First-principles data

CsRbPtCl6 [F-43m] was studied in HSE06@PBE, where its calculated bandgap energy equals 3.4 eV. Within LDA, ZrTi3S8 [C222] is found to have a calculated bandgap energy of 0.0 eV. Within HSE06@PBE, ordered In0.75Ga0.25P [Cm, No. 8] (uniaxial ε_[001] = +1%, ε_⊥ = 0) is found to have a calculated bandgap energy of 1.2 eV. In experiments on In0.75Ga0.25P (P63mc), the band gap is 1.6 eV (nanostructure, 10 K, photoluminescence assigned to band-to-band emission). TiSi2O6 [C2] (-1% biaxial strain in the (001) plane) was studied in HSE06, where its calculated bandgap energy equals 6.0 eV. Within PBE, TaVO5 [I4mm] is found to have a calculated bandgap energy of 0.2 eV. Within PBE, CdZrN2 [R-3m] is found to have a calculated bandgap energy of 1.7 eV. Within HSE06@PBE, Ga2S2Te [I4_1md, No. 109] is found to have a calculated bandgap energy of 2.9 eV. Within HSE06@PBE, YNbO4 [P2_1, No. 4] is found to have a calculated bandgap energy of 4.7 eV. Experimentally, YNbO4 (monoclinic fergusonite, C2/c) has a band gap of 4.56 eV (powder, 300 K, diffuse reflectance).